Simulation summary

With PBE, we obtain for In1 N3 Sc1 Y1 (C2/m) a volume of 13.1 Å³/atom.

With PBE, we obtain for Cd1 Ni1 Pd2 (Pmm2) (antiferromagnetic order between adjacent (001) planes) a net magnetic moment of 0.00 μB/atom.

With r2SCAN, we obtain for SiO2 (I4/mmm) a volume of 17.4 Å³/atom. In the lab, SiO2 (P3221) shows a volume of 12.56 Å³/atom (298 K, diffraction).

Calculations on Sc3Ge2N3O4 (I-4m2) with r2SCAN yield a volume of 10.6 Å³/atom.

Calculations on Al1 In1 N4 Sc2 (Cmmm) ([100] axis strained by +2%, remaining dimensions unchanged) with MACE-MPA-0 (machine-learned potential) yield an energy relative to the unstrained cell of 5.420 meV/atom and a uniaxial stress, positive in tension of 7.564 GPa.

With PBE, we obtain for Hf1 Li2 O6 W1 (R3) (-3% strain applied along the [0001] axis) a lattice constant a of 5.256 Å, a lattice constant c of 13.52 Å, a density of 7.271 g/cm³, a mean distance to the nearest neighbour of 1.962 Å, a shortest distance from Li to its first shell of neighbours of 2.013 Å and a longest distance from Li to its first shell of neighbours of 2.258 Å.

Calculations on MgHfO3 (P4mm) with PBE+D3(BJ) (remark: doubtful) yield a formation energy of -2.84 eV/atom.

With rev-vdW-DF2, we obtain for O3 W1 (P4/nmm) an elastic constant C33 of 207.6 GPa, an elastic constant C44 of 61.38 GPa, a Poisson's ratio (Hill average) of 0.263, a longitudinal speed of sound in a polycrystal of 6.636 km/s, a transverse speed of sound in a polycrystal of 3.763 km/s and an elastic Debye temperature of 518.1 K. In experiments on O3 W1 (phase not stated), the Debye temperature is 380 K (1 to 55 K, calorimetric, heat capacity).

Calculations on CdHg3S3Se (Amm2) with PBE yield a bulk modulus of 49 GPa.

Calculations on C2 Ta1 V1 (P4/mmm) with PET-OMAD-S (machine-learned potential) yield a lowest optical phonon at the zone centre (negative if imaginary) of 166.9 cm⁻¹.

With r2SCAN, we obtain for Hf3Mo3C2N4 (P-3m1) (at 5 GPa) a change in volume of -1.758 %.

Calculations on Hg1 Se1 Te1 Zn1 (Pmm2) with PBEsol yield a volume of 28.3 Å³/atom.

Calculations on ZnTiIr2 (Fm-3m) (-2.4% biaxial strain in the (111) plane) with PBE yield a lattice constant a of 6.068 Å, a density of 14.81 g/cm³, a mean distance to the nearest neighbour of 2.602 Å, a shortest distance from Ti to its first shell of neighbours of 2.601 Å, a longest distance from Ti to its first shell of neighbours of 2.704 Å and a strain normal to the (111) plane of 1.857 %.

Calculations on Ge6 Pb1 Si4 Sn1 (Pm) ((010)-plane biaxial strain: -4.5%, cell clamped out of plane) with RPBE+SOC yield a density of states within about 0.4 eV of the Fermi level of 0.054 states/eV per atom.

With r2SCAN+D4, we obtain for α-MgCl2 (R-3m) an elastic constant C33 of 21.46 GPa, an elastic constant C44 of 4.97 GPa and a Poisson's ratio (Hill average) of 0.252.

Calculations on Sn3Pb3P8 (P-6) (at 1 GPa) with PBEsol yield a volume of 21.1 Å³/atom.

Calculations on a freestanding sheet of Cd1 Cl2 (in-plane uniaxial ε = +1%, ⊥ shortest lattice translation) with PBE yield an energy relative to the unstrained cell of 0.243 meV/atom and a uniaxial stress, positive in tension of 0.239 N/m.

With PBE, we obtain for Ag1 Fe1 O3 Sr1 (P2/m) a density of states within about 0.4 eV of the Fermi level of 0.228 states/eV per atom, a spin polarisation near the Fermi level of -88.24 % and a largest spin moment on one atom of 2.819 μB.

With LDA, we obtain for Ge3 O6 S1 (P2<sub>1</sub>/m) a computed smallest direct gap of 2.735 eV.

Calculations on tetragonal KNbO<sub>3</sub> (biaxial ε<sub>∥</sub> = -2.4%, (001) plane) with r2SCAN (remark: doubtful: it relaxed to a cell whose proportions differ from the given one's by over 8%) yield a volume of 12.9 Å³/atom. Experimentally, unstrained KNbO3 (P4mm) has a volume of 12.98 Å³/atom (diffraction).

With AM05, we obtain for In2 N7 Sc4 Y1 (R3m) a mean electron effective mass of 0.45 m_e.

With PET-MAD-S 1.6 (machine-learned potential), we obtain for Al3 B1 In4 N8 (Cm) (remark: without LO-TO splitting) a highest zone-center phonon frequency of 977 cm-1.

Calculations on Ba3 Cr1 N3 (P6<sub>3</sub>/m) (at a pressure of 5 GPa) with LDA yield a density of states within about 0.4 eV of the Fermi level of 0.318 states/eV per atom.

Calculations on Li2 Nb1 O6 Ta1 (P4/m) with PBEsol yield a hole mass (harmonic mean over directions) of 1.776 m_e.

Calculations on a sheet of MgO with r2SCAN yield an ionization energy of 5.19 eV.

With PBEsol, we obtain for Ba1 Y2 Zr1 (P-6m2) (+1% strain applied along the [1-100] axis) a density of states within about 0.2 eV of the Fermi level of 1.357 states/eV per atom, an energy relative to the unstrained cell of 0.398 meV/atom and a uniaxial stress, positive in tension of 0.463 GPa.

Calculations on Co3 Ni1 Si4 (R3) with PBEsol yield a density of states within about 0.2 eV of the Fermi level of 0.401 states/eV per atom.

With PBEsol, we obtain for RbCs4F3Br2 (P4/mmm) a lowest optical phonon at the zone centre (negative if imaginary) of -73.58 cm⁻¹.

Calculations on B1 C1 Ru1 (P6<sub>3</sub>mc) with PBE yield a volume of 8.7 Å³/atom.

With revPBE, we obtain for MgLiP (Pnma) a hole mass (harmonic mean over directions) of 0.339 m_e.

Calculations on Hf2 N1 (P4<sub>2</sub>/mnm) (biaxial ε<sub>∥</sub> = +1.2%, (110) plane) with PBEsol yield a lattice constant a of 5.302 Å, a lattice constant c of 3.259 Å, a density of 13.45 g/cm³, a mean distance to the nearest neighbour of 2.215 Å, a shortest distance from N to its first shell of neighbours of 2.198 Å and a longest distance from N to its first shell of neighbours of 2.249 Å.

Calculations on MgCrO2 (R-3m) with LDA (remark: not the ground state) yield a density of states within about 0.2 eV of the Fermi level of 0.422 states/eV per atom, a mean Fermi velocity of 2.527 10⁵ m/s, a spin polarisation near the Fermi level of -31.81 % and a largest spin moment on one atom of 2.041 μB.